NbIr3 (space group Pm-3m) | vdW-DF-cx | elastic constant C44 274.5 GPa | Poisson's ratio (Hill average) 0.239 | longitudinal speed of sound in a polycrystal 5.859 km/s | transverse speed of sound in a polycrystal 3.432 km/s | elastic Debye temperature 462.2 K
CdZnO2 (space group Cm), -3% biaxial strain in the (001) plane | DFT-r2SCAN | longest distance from O to its first shell of neighbours 2.218 Å | strain normal to the (001) plane 3.703 %
GeBiGaTe4 (space group R3m), ε_biax = +1% in the (0001) plane | rev-vdW-DF2 | strain normal to the (0001) plane -1.270 %
cubic germanium telluride | DFT-PBE | volume 27.0 Å³/atom; vs expt.: volume = 27.16 Å³/atom (diffraction)